Computed values

Q: What does r2SCAN+rVV10 give for the tetragonal indium monotelluride(100) surface?
A: The surface energy γ is 0.3 J m⁻².

Task: estimate the DFT-r2SCAN result for Pr$_3$Pd$_2$PtAl$_3$ [P-62m].
Answer: mass density 7.83 g/cm^3, energy above the convex hull of competing phases 8 meV/atom and N(E$_F$) 0.64 per eV per atom

Q: What does r2SCAN with independent particles and HSE06's gap, where absorption reaches 1 per μm give for Li5AsS4Br2 [Amm2] (remark: by direct transitions alone, 0.33 eV above the indirect gap)?
A: The absorption onset (α = 1 μm⁻¹) is 3.54 eV.

Task: estimate the DFT-r2SCAN result for LuSe$_2$ [C2/m].
Answer: lattice thermal conductivity along the a axis at 300 K from the Boltzmann transport equation with r2SCAN 1.71 W/m·K, lattice contribution to the thermal conductivity along b at 300 K (Boltzmann transport, r2SCAN meta-GGA) 5.59 W/m·K, c-axis phonon thermal conductivity κ$_{ph}$ at T = 300 K (Boltzmann transport equation, r²SCAN meta-GGA) 5.14 W/m·K, mean free path above which phonons carry half of the heat at 300 K (Boltzmann transport, r²SCAN) 26.6 nm, κ$_L$ (avg., isotopically pure, 300 K, r2SCAN-BTE) 4.20 W/m·K and 4-phonon to total scattering rate ratio for heat-carrying modes (phonon BTE, r2SCAN, 300 K) 13.0 %

Q: What does Boltzmann equation in r2SCAN give for Cu2FeGeS4 [I-42m]?
A: The coherence fraction κ$_C$/(κ$_P$ + κ$_C$) at 300 K from r2SCAN BTE calculations is 1.65 % and the mean fractional phonon linewidth at T = 300 K from r²SCAN Boltzmann transport calculations is 2.32 %.

Task: estimate the r2SCAN+rVV10 result for Ag$_2$HgCl$_5$ [C2/c].
Answer: average volume per atom 25 Å³ per atom

Q: What does Eliashberg theory (on r2SCAN's linear response, with PBEsol's spin-orbit correction) give for Ca$_4$PdAu [Pmn2$_1$] (spin-orbit: if heavy)?
A: The isotropic Eliashberg T$_c$ (r2SCAN, SOC-corrected where applicable) is 0.0 K, the r2SCAN superconducting critical temperature from the anisotropic Eliashberg equations with any spin–orbit coupling (SOC) correction applied is 0.0 K, the λ$_{ep}$ (r2SCAN, with any SOC correction) is 0.36, the logarithmic average phonon frequency ω$_{log}$ in r2SCAN, including any spin-orbit correction is 6.8 meV, the Sommerfeld coefficient γ (r2SCAN, SOC-corrected where applicable) is 12.29 mJ/(mol K²) and the electron–phonon coupling constant times mean square phonon energy is 40.5 meV².

Task: estimate the DFT-r2SCAN result for cadmium tetraphosphide [P2$_1$/c].
Answer: computed E$_P$ at the smallest direct gap 0.66 eV

Q: What does DFT-r2SCAN give for SmFeAl$_4$ [Pmma]?
A: The mass density is 4.95 g/cm^3, the energy above the convex hull of competing phases is 39 meV/atom and the N(E$_F$) is 0.38 per eV per atom.

Task: estimate the linear response in r2SCAN result for Nb$_3$AlC$_2$ [P6$_3$/mmc].
Answer: dimensionless e-ph coupling constant 0.40

Q: What does r2SCAN+rVV10 give for CaTi2O4 [Cmcm]?
A: The incompressibility is 202 GPa.

Q: What does r2SCAN+rVV10 give for the (11-23) surface of InSnS3 [R-3]?
A: The surface energy γ is 0.3 J m⁻².

Q: What does DFT-r2SCAN give for the Tl$_2$SeBr$_4$(301) surface [I4/mmm]?
A: The surface energy γ is 0.1 J m⁻².

Q: What does isotropic Eliashberg theory in r2SCAN give for strontium digermanide [P-3m1]?
A: The isotropic Eliashberg T$_c$ (r2SCAN, SOC-corrected where applicable) is 0.0 K.

Q: What does r2SCAN+U give for MgNiP4O12 [C2/c]?
A: The magnetization M is 0.0 Bohr magnetons per atom.

Q: What does r2SCAN+rVV10 give for Ruddlesden–Popper Ba$_3$Sn$_2$O$_7$?
A: The mass density is 6.89 g/cm^3, the energy above the convex hull of competing phases is -1 meV/atom and the cohesive energy is 5.44 eV per atom.

Task: estimate the DFT-r2SCAN result for the terbium iron boride TbFe2B2 [I4/mmm] (remark: 4f moments left out; the magnetic order is undecided).
Answer: maximum local magnetic moment 1.63 Bohr magnetons, magnetization 0.00 T, absolute spin polarisation at the Fermi level 0.00 % and energy change from FM to the most stable non-FM ordering 0.0 meV per magnetic atom

Task: estimate the Meep, on r2SCAN result for NiCu2Zn [P4/mmm].
Answer: wire-grid polarizer extinction ratio at 248 nm 24.1 dB and WGP transmission T (λ = 248 nm) 44 %

Task: estimate the DFT-r2SCAN result for Mg3Pd4Bi [R-3m].
Answer: median-to-maximum ratio of the plasma frequencies along the three principal axes 1, solar absorption efficiency of a flat surface 35 %, visible light transmittance of a film 10 nm thick 37 %, plasmonic figure of merit −ε′/ε″ at 633 nm 0.73, reflectance at 633 nm 63 % and polarization contrast in reflectance at 633 nm 0 points

Task: estimate the DFT-r2SCAN result for CrVO4-type indium phosphate [Cmcm].
Answer: lattice thermal conductivity along the a axis at 300 K from the Boltzmann transport equation with r2SCAN 13.77 W/m·K, lattice contribution to the thermal conductivity along b at 300 K (Boltzmann transport, r2SCAN meta-GGA) 7.58 W/m·K, c-axis phonon thermal conductivity κ$_{ph}$ at T = 300 K (Boltzmann transport equation, r²SCAN meta-GGA) 9.44 W/m·K, mean free path above which phonons carry half of the heat at 300 K (Boltzmann transport, r²SCAN) 52.3 nm, κ$_L$ (avg., isotopically pure, 300 K, r2SCAN-BTE) 10.27 W/m·K and 4-phonon to total scattering rate ratio for heat-carrying modes (phonon BTE, r2SCAN, 300 K) 6.2 %

Task: estimate the DFT-r2SCAN result for the lithium potassium sulfate(010) surface [Pna2$_1$].
Answer: surface energy γ 0.4 J m⁻²

Q: What does DD-RSH-CAM with spin-orbit coupling give for BaGa$_2$SiS$_6$ [P1]?
A: The computed E$_g$ is 4.3 eV.
When BaGa2SiS6 (alloy, R3) is measured, the band gap is 3.75 eV.

Task: estimate the DFT-r2SCAN result for strontium yttrium tantalate [P2$_1$/c].
Answer: static relative permittivity 26
In experiments on Sr(Y0.5Ta0.5)O3 (alloy, perovskite), the static permittivity is 28 (ceramic, microwave frequency).

Q: What does DFT-PBEsol give for NbCrGe [P-62m] (wavelength: 633, thickness: 10)?
A: The lowest principal plasma energy is 1.57 eV, the median-to-maximum ratio of the plasma frequencies along the three principal axes is 0.68, the reflectance at 633 nm is 58 %, the plasmonic figure of merit −ε′/ε″ at 633 nm is 0.00, the CIELAB L* is 83 and the a* value is -5.

Q: What does r2SCAN+rVV10 give for Na5AsS4Br2 [Amm2]?
A: The magnetization M is 0.0 Bohr magnetons per atom.

Task: estimate the DFT-r2SCAN result for TiTaN [P3m1].
Answer: E$_f$ -1.3 eV per atom

Q: What does DFT-r2SCAN give for double perovskite calcium orthotellurate?
A: The lattice thermal conductivity along the most conductive direction at 300 K (BTE, r2SCAN) is 3.44 W/m·K.

Q: What does DFT-r2SCAN give for Y3GeS2 [P-3m1]?
A: The G is 53 GPa and the elastic modulus is 130 GPa.

Q: What does DFT-r2SCAN give for chalcopyrite BeSnAs$_2$?
A: The hydrostatic piezoelectric strain constant is 0.0 pC/N, the largest shear piezoelectric strain constant is 1.3 pC/N and the max. thickness-shear k² is 0.1 %.

Q: What does DFT-r2SCAN give for the YRh$_3$(10-10) surface [P6$_3$/mmc]?
A: The surface energy γ is 1.9 J m⁻².

Q: What does DFT-r2SCAN give for Fe$_3$GaSn$_2$ [P6/mmm]?
A: The G is 63 GPa and the elastic modulus is 157 GPa.

Task: estimate the DFT-PBEsol result for SrCu [P63/mmc].
Answer: bulk resistivity at room temperature 13 μΩ-cm